Computed values

## Pt$_2$NbTe$_6$ (space group C2/m)
PBE+D3(BJ) results
volume: 25.4 Å³/atom

## SnZnPAs (space group I2$_1$2$_1$2$_1$), (001)-plane biaxial strain: -1%
PET-MAD-S 1.6 (machine-learned potential) results
volume: 23.7 Å³/atom

## Nb$_8$C$_3$N$_5$ (space group Pmmm), (001)-plane biaxial strain: +1.5%
PET-MAD-S 1.6 (machine-learned potential) results
volume: 11.2 Å³/atom

## cubic perovskite CaHfO3 (space group Pm-3m), at 12 GPa
DFT-LDA results
electron effective mass: 0.45 m_e

## InGa3Se3S (space group P3m1)
GW (G0W0 from PBE) results
theoretical smallest direct gap: 1.648 eV

## WHfN$_2$ (space group P$\bar{6}$m2)
PET-OMat-S (machine-learned potential) results
formation energy: -0.93 eV/atom

## rutile SnO2 (space group P42/mnm), +3% uniaxial strain along [001], other dimensions held
DFT (PBE) results
theoretical band gap: 0.22 eV
observed: unstrained SnO2 (rutile, P42/mnm): band gap 3.7 eV

## GdLaO$_2$Te (space group P3m1)
DFT (PBE) results
density: 7.090 g/cm³
mean distance to the nearest neighbour: 2.515 Å
lattice constant a: 4.067 Å
lattice constant c: 7.452 Å
mean distance from the Te site to its 12 nearest neighbours: 3.476 Å

## Mo$_4$Se$_7$S, 2D form, under an in-plane biaxial strain of +2%
DFT (PBE) results
electron effective mass: 0.48 m_e

## NbSnS4, sheet, +1.5% uniaxial strain in its plane, at right angles to a shortest lattice vector, other dimensions held
DFT (PBEsol) results
density of states within about 0.2 eV of the Fermi level: 0.455 states/eV per atom
energy relative to the unstrained cell: 1.755 meV/atom
uniaxial stress, positive in tension: 1.057 N/m

## WTe$_2$, 2D form, under an in-plane biaxial strain of +3%
PET-OMAD-S (machine-learned potential) results
lowest optical phonon at the zone centre (negative if imaginary): 118.0 cm⁻¹

## TiSiO$_4$ (space group Pmma)
rigid-ion Morse (force field) results
energy relative to the F-43m order: 13.25 meV/atom

## NiAl4 (space group C2/m), at 10 GPa
DFT-LDA results
volume: 13.1 Å³/atom

## zinc-blende NbN (space group F-43m)
PW91 results
density of states within about 0.2 eV of the Fermi level: 0.691 states/eV per atom
mean Fermi velocity: 3.751 10⁵ m/s
energy relative to the rocksalt structure: 240.6 meV/atom

## B2 RuTa (space group Pm$\bar{3}$m)
SevenNet-l3i5 (machine-learned potential) results
volume: 16.1 Å³/atom
observed: volume 16.19 Å³/atom (diffraction)

## Pb3ZrTi2O9 (space group P4mm), -0.75% biaxial strain in the (001) plane
DFT (PBE) results
volume: 14.4 Å³/atom

## Nb$_3$ZrHf$_2$N$_6$ (space group P3m1), (0001)-plane biaxial strain: -1%
DFT-LDA results
density of states within about 0.4 eV of the Fermi level: 0.375 states/eV per atom
energy relative to the unstrained cell: 3.266 meV/atom
mean in-plane stress, positive in tension: -4.348 GPa

## Al$_2$SeS (space group P$\bar{6}$m2), at 4 gigapascals
PBE+D3(BJ) results
lattice constant a: 3.562 Å
lattice constant c: 15.18 Å
density: 3.285 g/cm³
mean distance to the nearest neighbour: 2.350 Å
shortest distance from Al to its first shell of neighbours: 2.304 Å
longest distance from Al to its first shell of neighbours: 2.532 Å

## WZ AlAs
CHGNet 0.3.0 (machine-learned potential) results
elastic constant C44: 13.62 GPa
Poisson's ratio (Hill average): 0.405
Vickers hardness (empirical estimate): 1.813 GPa
longitudinal speed of sound in a polycrystal: 4.579 km/s
transverse speed of sound in a polycrystal: 1.828 km/s
elastic Debye temperature: 215.1 K
observed: AlAs (F-43m): longitudinal speed of sound 5.7 km/s (approximate, derived from GaAs/AlAs superlattice line frequencies with elastic model, along growth axis, Raman folded acoustic phonons); AlAs (cubic, F-43m): Debye temperature 417 K (300 K); AlAs (zincblende, F-43m): Poisson's ratio 0.3, Vickers hardness 5 GPa

## Sn$_3$V$_{10}$Si$_3$ (space group P$\bar{6}$2m), (10$\bar{1}$0)-plane biaxial strain: -3.6%
SCAN results
theoretical band gap: 0.00 eV

## SnAuCu$_2$ (space group F$\bar{4}$3m)
PET-MAD-S 1.6 (machine-learned potential) results
volume: 15.9 Å³/atom

## hcp Co (space group P6$_3$/mmc)
DFT (PBEsol) results
magnetic moment: 1.56 μB/atom
observed: saturation moment per atom 1.7 μB (bulk)

## ReMoS$_2$Te$_2$ (space group P$\bar{6}$m2)
PBE+D3(BJ) results
lattice constant a: 3.375 Å
lattice constant c: 12.64 Å
density: 8.009 g/cm³
mean distance to the nearest neighbour: 2.553 Å
shortest distance from S to its first shell of neighbours: 2.408 Å
longest distance from S to its first shell of neighbours: 2.408 Å

## BiSbCl$_6$, 2D form
DFT (PBE) results
electron affinity: 4.25 eV